Formula, Symmetry, System, Theory, Remark, Cell volume per atom [A^3/atom], measured
cubic YAlF₆, Fm3̄m, -, PBEsol, -, 15.7, -
triclinic Sr₂Au₂InAg, P1, -, AM05, -, 24.9, -
hexagonal KHIBr, P6₃mc, -, PET-OMat-S+D3(BJ) (machine-learned potential), -, 40.0, -
rhombohedral PbCdSeTe, R3m, -, LDA, -, 26.5, -
tetragonal RuSn₂, I4/mcm, +0.8% equibiaxial strain in (100), PBEsol, -, 19.4, unstrained RuSn2 (I4/mcm): volume = 19.37 Å³/atom (diffraction)
ZrV4W, F-43m, at 6 GPa, HISS, -, 14.5, -
monoclinic Mg₂Sc₂MoWO₈, C2/m, -, r²SCAN, not the ground state, 11.7, -
orthorhombic Sc₃AsS₂, Immm, -, SevenNet-0 (machine-learned potential), -, 18.9, -
tetragonal ordered Mo₀.₇₅W₀.₂₅O₃, P4, -, r²SCAN+rVV10, -, 13.3, -
monoclinic MgP₄, P2₁/c, -, r²SCAN, -, 19.7, volume = 19.46 Å³/atom (diffraction)
tetragonal Ta₂Co, I4/mcm, -, PBEsol, -, 15.1, volume = 15.49 Å³/atom (diffraction)
rhombohedral LuAgSSe, R3̄m, -3% equibiaxial strain in (112̄0), r²SCAN+D3(BJ), -, 21.6, -